NbNiAl2 (space group #119) | GGA-PBEsol | lattice constant a 3.773 Å | lattice parameter c 8.095 Å | ρ 5.923 g cm⁻³ | average nearest-neighbor distance 2.668 Å | min. Ni–1NN distance 2.668 Å | maximum first-shell bond length around nickel 2.767 Å
ε-Hf3N2, ε_[0001] = +2%, uniaxial | GGA-PBE | lattice constant a 3.203 Å | lattice parameter c 23.80 Å | ρ 13.27 g cm⁻³ | average nearest-neighbor distance 2.279 Å | min. N–1NN distance 2.264 Å | maximum first-shell bond length around nitrogen 2.301 Å; vs experiment: unstrained Hf3N2 (ε, R-3m): a = 3.206, c = 23.26 Å (X-ray powder diffraction)
TaTi2C3 (space group #71) | GGA-PBE | lattice constant a 3.106 Å | cell length b 4.384 Å | lattice parameter c 9.304 Å | ρ 8.199 g cm⁻³ | average nearest-neighbor distance 2.180 Å
LiInOTe (space group Pmm2), -1.6% biaxial strain in the (001) plane | DFT-LDA | lattice constant a 3.648 Å | cell length b 3.997 Å | lattice parameter c 5.504 Å | ρ 5.490 g cm⁻³ | average nearest-neighbor distance 2.247 Å | min. O–1NN distance 2.078 Å
HfVO4 (space group #166) | GGA-PBEsol | lattice constant a 3.465 Å | lattice parameter c 16.64 Å | ρ 8.447 g cm⁻³ | average nearest-neighbor distance 2.060 Å
ThCr2Si2-type BaPd2As2, biaxial ε∥ = +1.2%, (001) plane | GGA-PBEsol | lattice constant a 4.507 Å | lattice parameter c 10.31 Å | ρ 7.927 g cm⁻³ | average nearest-neighbor distance 2.737 Å | min. As–1NN distance 2.566 Å | ε⊥ (normal to the (001) plane) -1.374 %; vs experiment: unstrained BaPd2As2 (ThCr2Si2-type tetragonal, I4/mmm): a = 4.489, c = 10.322 Å (single crystal, 300 K, powder X-ray diffraction)
Sb2SeTe2 (space group #12) | PBE+D3(BJ) | lattice constant a 15.01 Å | cell length b 4.141 Å | lattice parameter c 9.355 Å | ρ 6.616 g cm⁻³ | average nearest-neighbor distance 2.811 Å | β (conventional cell) 93.94 deg
TaRu2Al (space group P4/mmm) | GGA-PBE | lattice constant a 3.117 Å | lattice parameter c 6.094 Å | ρ 11.50 g cm⁻³ | average nearest-neighbor distance 2.671 Å | min. Ta–1NN distance 2.696 Å | maximum first-shell bond length around tantalum 2.696 Å
InFe2GaO6 (space group #164) | GGA-PBE | lattice constant a 3.288 Å | lattice parameter c 12.20 Å | ρ 5.704 g cm⁻³ | average nearest-neighbor distance 2.002 Å | min. Ga–1NN distance 2.116 Å | maximum first-shell bond length around gallium 2.116 Å
Mg5ZnO6 (space group #65), biaxial ε∥ = +0.5%, (001) plane | GGA-PBEsol | lattice constant a 4.243 Å | cell length b 12.73 Å | lattice parameter c 4.206 Å | ρ 4.136 g cm⁻³ | average nearest-neighbor distance 2.103 Å | min. Zn–1NN distance 2.103 Å
ordered Hf0.5Ti0.5N (space group #12), chemically ordered, R-3m | r2SCAN meta-GGA | lattice constant a 10.23 Å | cell length b 3.114 Å | lattice parameter c 8.787 Å | ρ 9.971 g cm⁻³ | average nearest-neighbor distance 2.188 Å
α-PbO2-type tin dioxide (space group #60), biaxial ε∥ = +1%, (010) plane | GGA-PBEsol | lattice constant a 4.795 Å | cell length b 5.703 Å | lattice parameter c 5.307 Å | ρ 6.899 g cm⁻³ | average nearest-neighbor distance 2.049 Å | min. O–1NN distance 2.049 Å; vs experiment: SnO2 (Pbcn): a = 4.714, b = 5.727, c = 5.214 Å (powder, X-ray diffraction, on the paper's own axes); unstrained SnO2 (cassiterite, P42/mnm): density = 6.9 g/cm³ (specific gravity)
Sr3ZrTi2O9 (space group #164) | DFT-LDA | lattice constant a 5.567 Å | lattice parameter c 6.840 Å | ρ 5.372 g cm⁻³ | average nearest-neighbor distance 2.100 Å | min. Sr–1NN distance 2.741 Å | maximum first-shell bond length around strontium 2.861 Å
Ruddlesden–Popper Li2SrNb2O7 (space group #139), ε_[001] = +1.5%, uniaxial | GGA-PBE | lattice constant a 3.969 Å | lattice parameter c 18.60 Å | ρ 4.527 g cm⁻³ | average nearest-neighbor distance 2.049 Å | min. Li–1NN distance 2.084 Å | maximum first-shell bond length around lithium 2.084 Å; vs experiment: unstrained Li2SrNb2O7 (I4/mmm): a = 3.958, c = 18.011 Å (diffraction)
Hf2CuAl3 (space group #8), biaxial ε∥ = -1%, (001) plane | GGA-PBEsol | lattice constant a 9.610 Å | cell length b 4.247 Å | lattice parameter c 6.227 Å | ρ 8.457 g cm⁻³ | average nearest-neighbor distance 2.581 Å | min. Al–1NN distance 2.414 Å
ScBP2 (space group #164), at a pressure of 5 GPa | r2SCAN meta-GGA | lattice constant a 3.251 Å | lattice parameter c 12.67 Å | ρ 3.370 g cm⁻³ | average nearest-neighbor distance 2.224 Å | min. B–1NN distance 1.970 Å | maximum first-shell bond length around boron 1.970 Å
ordered Mg0.2Zn0.8O (space group #156), biaxial ε∥ = +1%, (0001) plane | GGA-PBEsol | lattice constant a 3.281 Å | lattice parameter c 25.67 Å | ρ 5.077 g cm⁻³ | average nearest-neighbor distance 1.980 Å | min. Mg–1NN distance 1.970 Å | maximum first-shell bond length around magnesium 1.989 Å
AgCuHgI4 (space group #16) | GGA-PBE | lattice constant a 6.276 Å | cell length b 6.421 Å | lattice parameter c 6.537 Å | ρ 5.545 g cm⁻³ | average nearest-neighbor distance 2.703 Å | min. Cu–1NN distance 2.635 Å
AlB5P6 (space group #189), at a pressure of 2 GPa | PBE+D3(BJ) | lattice constant a 5.745 Å | lattice parameter c 6.502 Å | ρ 2.385 g cm⁻³ | average nearest-neighbor distance 1.888 Å
ordered PbS0.125Se0.875 (space group #38), ε_[100] = +2%, uniaxial | rev-vdW-DF2 | lattice constant a 12.57 Å | cell length b 8.668 Å | lattice parameter c 8.672 Å | ρ 7.881 g cm⁻³ | average nearest-neighbor distance 3.039 Å | min. S–1NN distance 2.957 Å
TaNb2WRu2 (space group P4mm) | r2SCAN meta-GGA | lattice constant a 3.190 Å | lattice parameter c 9.524 Å | ρ 12.89 g cm⁻³ | average nearest-neighbor distance 2.741 Å | min. Ru–1NN distance 2.722 Å | maximum first-shell bond length around ruthenium 3.225 Å
Ca2MgPbGe2 (space group #115), P-4m2 site ordering, fraction of unlike pairs = 33% | GGA-PBE | lattice constant a 5.050 Å | lattice parameter c 6.809 Å | ρ 4.370 g cm⁻³ | average nearest-neighbor distance 3.034 Å
TaWMo2S8 (space group #25), ε_[100] = +3.6%, uniaxial | PBE+D3(BJ) | lattice constant a 3.306 Å | cell length b 11.93 Å | lattice parameter c 5.484 Å | ρ 6.244 g cm⁻³ | average nearest-neighbor distance 2.407 Å | min. S–1NN distance 2.397 Å
bismuth niobate (space group #65) | GGA-PBEsol | lattice constant a 7.182 Å | cell length b 7.274 Å | lattice parameter c 3.223 Å | ρ 7.218 g cm⁻³ | average nearest-neighbor distance 2.035 Å; vs experiment: BiNbO4 (phase not stated): density = 7.297 g/cm³ (from XRD lattice parameters)